First-principles data

Compound, Space group, System, Theory, Remark, Result, experimental value
PdNi2AuIn6, Pm, -, SevenNet-0 (machine-learned potential), -, lowest zone-center optical phonon frequency (negative if imaginary) 34.88 1/cm, -
trigonal Tl2S, P-3m1, -, HSE, -, calculated band gap 0.48 eV, Tl2S (R-3): band gap = 1.2 eV
cubic LiTlGeF6, F-43m, -, PET-MAD-S 1.6 (machine-learned potential), -, V/N 14.2 Å³ per atom, -
monoclinic LiSc2OsO6, P2_1/c, -, HSE, -, maximum site-projected spin moment 2.194 μ_B, -
hexagonal Xe, P6_3/mmc, 1.5 GPa, HSE06+D3, -, unit-cell edge length a 4.177 Å; c 6.820 Å; crystallographic density Dx 4.232 g cm⁻³; mean nearest-neighbor separation 4.176 Å; min. Xe–1NN distance 4.176 Å; longest Xe–neighbour distance in the first coordination sphere 4.177 Å, "Xe (P63/mmc): a = 4.34 Å (film, 26 K); Xe (fcc, Fm-3m) at ambient pressure: density = 3.781 g/cm³ (0 K)"
rhombohedral AgInSeTe, R3m, "(0001) biaxial strain, ε∥ = +2.4%, ε⊥ = 0", r²SCAN, -, mean nearest-neighbor separation 2.761 Å; min. Te–1NN distance 2.731 Å; longest Te–neighbour distance in the first coordination sphere 2.767 Å, -
monoclinic ordered Hf0.5Zr0.5Ag4, C2/m, -, GGA-PBEsol, -, mean bond length between the Hf site and its 12 nearest neighbours 2.925 Å, -
Ga4AlB3N8, Pmm2, -, r²SCAN, -, unit-cell edge length a 2.914 Å; cell length b 5.862 Å; c 8.492 Å; crystallographic density Dx 5.156 g cm⁻³; mean nearest-neighbor separation 1.751 Å, -
tetragonal Ba2Al2O5, P4/mmm, -, GGA-PBEsol, -, V/N 13.1 Å³ per atom, -
LaFe2C2, I4/mmm, -, RPA@r2SCAN, doubtful: it includes the strain energy of another functional's geometry, enthalpy of formation -0.13 eV/atom, -
tetragonal LuCuSn2, P4/nmm, -, PET-OMAD-S (machine-learned potential), -, lowest zone-center optical phonon frequency (negative if imaginary) 45.96 1/cm, -
monoclinic Fe4PtPd3, C2/m, -, EAM (force field), -, V/N 13.2 Å³ per atom, -
rhombohedral ordered WS1.5Se0.5, R3m, -, r2SCAN+D3(BJ), -, crystallographic density Dx 8.087 g cm⁻³; mean nearest-neighbor separation 2.426 Å; unit-cell edge length a 3.200 Å; c 75.39 Å; mean bond length between the W site and its 6 nearest neighbours 2.436 Å, -
hexagonal CsNaPdSi2, P-6m2, -, GGA-PBEsol, without LO-TO splitting, ω_max(Γ) 663 1/cm, -
Ruddlesden–Popper Sr3V2O7, I4/mmm, 4.5 GPa, LDA, -, DOS within ~0.4 eV of EF 0.312 states/eV per atom; maximum site-projected spin moment 0.000 μ_B, -
orthorhombic TiHf2VO8, C222, biaxially strained by +2% in the (100) plane, HSE, -, net magnetization 0.08 μB/atom, -